DFT results

compound & space group & case & observed & theory & result \\
\hline
tetragonal WCoCuAl & P4mm, no. 99 & - & - & GGA-PBEsol & lowest q = 0 optical phonon frequency ν$_{opt}$ (minus sign if imaginary) 149.8 cm^-1; phonon-limited basal-plane resistivity at 300 K 18.48 micro-ohm cm; c-axis ρ$_e$-ph at 300 K 14.54 micro-ohm cm; electron-phonon coupling strength λ 0.257; mean free path of electrons at 300 K 8.265 nm \\
monoclinic Rb$_2$AuInBr$_4$ & P2/m, no. 10 & - & - & GGA-PBEsol & theoretical minimum direct band gap 2.491 eV \\
rhombohedral Pb$_4$SSe$_2$Te & R3m, no. 160 & (11$\bar{2}$0) biaxial strain, ε = +3% & - & vdW-DF-C09 & theoretical minimum direct band gap 0.648 eV \\
tetragonal Ba$_3$Lu$_2$O$_6$ & I4/mmm, no. 139 & - & - & GGA-PBEsol & elastic constant C$_{13}$ 61.54 GPa; elastic constant C$_{33}$ 147.3 GPa; elastic constant C$_{44}$ 38.56 GPa; VRH Poisson's ratio 0.315; aggregate compressional wave velocity V$_P$ 4.537 km s⁻¹; shear sound speed (polycrystalline) 2.360 km s⁻¹ \\
tetragonal Ca$_2$AuAl$_7$ & P$\bar{4}$m2, no. 115 & - & - & MACE-MPA-0 (machine-learned potential) & elastic constant C$_{44}$ 26.79 GPa; VRH Poisson's ratio 0.303; aggregate compressional wave velocity V$_P$ 5.105 km s⁻¹; shear sound speed (polycrystalline) 2.715 km s⁻¹; Debye temperature from elastic constants 329.9 K \\
CaY2SnO6 & R3 & +3% biaxial strain in the (10-10) plane & - & GGA-PBEsol & lowest q = 0 optical phonon frequency ν$_{opt}$ (minus sign if imaginary) 137.5 cm^-1 \\
MgO2 & Pa-3 & - & MgO2 (Pa-3): optical gap 4.41 eV (nanostructure, UV-Vis absorption) & DD-r2SCANH & theoretical minimum direct band gap 8.536 eV \\
trigonal silicon(IV) selenide & P$\bar{3}$m1, no. 164 & keeping the SiS$_2$ lattice & - & r2SCAN+D3(BJ) & lowest q = 0 optical phonon frequency ν$_{opt}$ (minus sign if imaginary) 151.7 cm^-1 \\
rhombohedral MgZn$_2$In$_2$O$_6$ & R3m, no. 160 & (11$\bar{2}$0) biaxial strain, ε = -2% & - & r²SCAN & total energy per atom referenced to zero strain 5.629 meV per atom; average in-plane stress (tensile positive) -3.476 GPa \\
Pd3Pt5 & Amm2 & - & - & r²SCAN & density of states N(E) averaged over approximately E$_F$ ± 0.4 eV 1.600 states/eV per atom; VRH shear modulus G 43.63 GPa; VRH-averaged elastic modulus E 123.2 GPa; highest phonon frequency at q = 0 for the cell used in the calculation 216.3 cm^-1; VRH Poisson's ratio 0.412; aggregate compressional wave velocity V$_P$ 4.068 km s⁻¹ \\
orthorhombic Hf$_2$Zn$_2$Sn & Cmmm, no. 65 & - & - & GGA-PBEsol & density of states N(E) averaged over approximately E$_F$ ± 0.2 eV 0.444 states/eV per atom; VRH shear modulus G 66.64 GPa; VRH-averaged elastic modulus E 168.9 GPa; polarization-averaged intraband plasma energy 3.655 eV; direction-averaged ρλ 17.44 10⁻¹⁶ Ω m²; VRH Poisson's ratio 0.267 \\
orthorhombic InGa$_2$AlSb$_4$ & Amm2, no. 38 & (100) biaxial strain, ε = -1% & - & r²SCAN & total energy per atom referenced to zero strain 2.092 meV per atom; average in-plane stress (tensile positive) -1.107 GPa \\